Calculated properties

B₆P₅N (P31m)
functional: PBEsol
density ρ: 3.086 g/cm³
average nearest-neighbor distance ⟨d_NN⟩: 1.792 Å
a-axis lattice constant: 5.333 Å
unit-cell edge length c: 5.106 Å
average distance from N to its 4 nearest neighbors: 1.618 Å
average distance from P to its 4 nearest neighbors: 1.961 Å

Ge₃F₈ (P2₁/c)
functional: r²SCAN+rVV10
a-axis lattice constant: 4.824 Å
unit-cell parameter b: 5.026 Å
unit-cell edge length c: 12.55 Å
lattice angle β of the conventional cell: 111.7 deg
observed: a = 4.979 Å (single crystal, 100 K, single-crystal X-ray diffraction, on the paper's own axes)

Ta₃SeS₃ (Cm)
functional: r2SCAN
remark: doubtful: it includes the strain energy of another functional's geometry
energy relative to the composition-weighted average of Ta₃S₄ and Ta₃Se₄ in their C2/m forms: -0.953 meV/atom

Hf₅CN₄ (R3̄m)
functional: LDA
remark: doubtful
electronic DOS in a window of about ±0.4 eV centered on the Fermi energy: 0.255 states/eV per atom

WMoSe3Te (P3m1), neutral Se vacancy (site 5 of 6), 36-atom cell
functional: SCAN
calculated HOMO-LUMO energy gap ΔE_HL: 0.117 eV

IClF₆ (Cm)
functional: rev-vdW-DF2
density ρ: 3.587 g/cm³
average nearest-neighbor distance ⟨d_NN⟩: 1.873 Å
average distance from I to its 2 nearest neighbors: 1.942 Å
average distance from Cl to its 2 nearest neighbors: 1.681 Å

6H-PbI₂ (P3m1), nanosheet, 2 layers
functional: PBE+D3(BJ)
average nearest-neighbor distance ⟨d_NN⟩: 3.242 Å
thickness d from the bottommost to the topmost atom: 10.81 Å
avg. interlayer spacing: 7.008 Å

CoNiGeSi (P2₁), (0 0 1)-oriented surface, 9.1 Å film
functional: PBE
electronic DOS in a window of about ±0.2 eV centered on the Fermi energy: 0.454 states/eV per atom

B11 TiAg
functional: EAM (force field)
mean atomic volume: 17.7 Å³/atom
observed: TiAg (P4/mmm): volume 17.17 Å³/atom (diffraction)

ordered Sc₀.₅In₀.₅N (C2/m), (1 0 0)-oriented surface, 20.4 Å film
functional: LDA
surface formation energy: 1.17 J/m2

HfSSe (P3m1), sheet, 2 layers
functional: PBE+D3(BJ)
E_vac − E_CBM: 5.05 eV

2H-SiC
functional: TPSS
calculated largest E_g near the Fermi energy: 2.238 eV
calculated HOMO-LUMO energy gap ΔE_HL: 2.238 eV
observed: band gap 3.3 eV (2H, 298 K, indirect, approximate)

β-PdCu, (1 1 0)-oriented surface, 14.7 Å film
functional: r2SCAN
remark: doubtful
electronic DOS in a window of about ±0.2 eV centered on the Fermi energy: 0.611 states/eV per atom

FeB4 (Pnnm), Mn substituting for Fe, 1 in 8
functional: MACE-MPA-0 (machine-learned potential)
substitutional energy: -0.65 eV

Ba₂MnO₃ (C2/c), neutral native O interstitial (Oᵢ), 24-atom cell
functional: PBE
remark: not the ground state
maximum host-atom displacement: 1.020 Å

rock-salt SrS (Fm-3m), (110) surface, 16.9 Å film
functional: r2SCAN
valence band maximum below the vacuum level: 4.27 eV

Ba2AgSb (Fm-3m), Se substituting for Sb, 1 in 8
functional: MACE-MPA-0 (machine-learned potential)
substitutional energy: -0.63 eV

LiNbO3 (C2/c), (001) surface, 19.6 Å film
functional: WC
valence band maximum below the vacuum level: 5.94 eV

LiAlO₂ (P4/mmm)
functional: PBEsol
a-axis lattice constant: 2.847 Å
unit-cell edge length c: 3.710 Å
density ρ: 3.641 g/cm³
average nearest-neighbor distance ⟨d_NN⟩: 1.855 Å
average distance from Al to its 6 nearest neighbors: 1.960 Å
observed: LiAlO2 (γ, P41212): density 2.615 g/cm³

InGa₃Al₂N₆ (P4̄m2), Zn-on-In substitution (ZnIn), 1 in 4
functional: PBEsol
a-axis lattice constant: 3.184 Å
unit-cell edge length c: 13.66 Å
⟨d⟩ from the doped site to its 4 NNs: 2.023 Å
ΔV_atom/V_atom: -1.150 %

Ag2InSn (P4/mmm)
functional: WC
electronic DOS in a window of about ±0.4 eV centered on the Fermi energy: 0.345 states/eV per atom

Ti₂CN (Pmmn), (0 0 1)-oriented surface, 18.1 Å film
functional: r2SCAN
electron work function: 3.82 eV

rock-salt PbS, neutral Pb on the S site (PbS), 54-atom cell, S-rich
functional: LDA
remark: doubtful
ΔE_f: 4.22 eV

trigonal Te (P3₁21)
functional: HSE06
calculated band gap E_g: 0.58 eV
observed: band gap 0.33 eV (0 K, direct)

LiOH (P4/nmm), sheet, 1 layer
functional: PBE
remark: doubtful
calculated band gap E_g: 5.14 eV

In₂AlN₃ (Cmc2₁), (1 0 0)-oriented surface, 10.2 Å film
functional: PW91
E_vac − E_CBM: 4.12 eV

Hf3Sb (P63/mmc), (0001) surface, 7.7 Å film
functional: PBE+rVV10L
calculated band gap E_g: 0.00 eV

Ba₂S₃ (I4₁md), (1 1 0)-oriented surface, 8.6 Å film
functional: HSE06
calculated band gap E_g: 3.11 eV

Zn₄SnSiO₈ (F4̄3m)
functional: HSE06
calculated band gap E_g: 3.23 eV

MgLu₂Ga (Fm3̄m), (1 1 0)-oriented surface, 10.0 Å film
functional: PBEsol
electron work function: 3.94 eV

zinc-blende ZnS (F-43m)
functional: PBE+D3
calculated largest E_g near the Fermi energy: 2.177 eV
calculated HOMO-LUMO energy gap ΔE_HL: 2.177 eV
observed: band gap 3.7 eV (zinc blende)

ordered Zr₀.₅Hf₀.₅Se₂ (I4̄m2), (1 0 0)-oriented surface, 10.5 Å film
functional: HSE06
calculated min. direct gap: 1.482 eV